Computed values

- Ag2SiSe2Te (space group Cmc21, no. 36): GGA-PBEsol θD^el 188.1 K
- Li2ClBr (space group R-3m): DSH calculated direct gap Eg,dir 7.715 eV
- Ta2NbVS8 (space group Pmm2): rVV10 bulk modulus B 52 GPa
- In3Al3Sb2As4 (space group P3m1, no. 156), at a pressure of 3 GPa: revM11 calculated Eg 5.23 eV
- beta-Ge3N4 (space group P63/m), -3% biaxial strain in the (10-10) plane, other dimensions held: GW (G₀W₀@r²SCAN) calculated Eg 4.70 eV
- NbW2CN2 (space group Amm2): r²SCAN enthalpy of formation -0.50 eV per atom
- B7N4P3 (space group I-4m2, no. 119), at a pressure of 3 GPa: GGA-PBEsol lowest zone-center optical phonon frequency (negative if imaginary) 187.2 cm^-1, lattice thermal conductivity at 300 K, averaged over x, y and z 126.4 W/mK, basal-plane (⊥ c) lattice thermal conductivity at T = 300 K 154.0 W/mK, direction-averaged lattice contribution to the thermal conductivity at 300 K with every element isotopically pure 137.4 W/mK
- SnSTe (space group F-43m, no. 216): vdW-DF-C09 density of states N(E) averaged over approximately EF ± 0.4 eV 0.333 states/eV per atom
- Nb2TaVC2 (space group Cm): AM05 density of states N(E) averaged over approximately EF ± 0.2 eV 0.370 states/eV per atom
- LaPt5 (space group Cmmm, no. 65): r²SCAN V/N 18.7 A^3/atom; vs measured: LaPt5 (P6/mmm): volume = 18.42 Å³/atom (diffraction)
- ZrTiNb2Si2 (space group P4mm, no. 99): revTPSS V/N 17.2 A^3/atom
- HgZn4S3Te2 (space group Imm2, no. 44): Stillinger-Weber (force field) lowest zone-center optical phonon frequency (negative if imaginary) 41.73 cm^-1
- Li2PbGeSe4 (space group I-42m): rev-vdW-DF2 θD^el 204.9 K
- TaNb3Pt (space group Cmmm, no. 65): LDA (remark: doubtful: it includes the strain energy of another functional's geometry) enthalpy of formation -0.21 eV per atom
- CuIn3P2Te2 (space group P-4m2): TASK effective mass of electrons 0.08 m_e
- ZrSnSSe3 (space group P3m1), at 1 GPa: r²SCAN+D3(BJ) (remark: without LO-TO splitting) highest Γ-point phonon frequency 314 cm^-1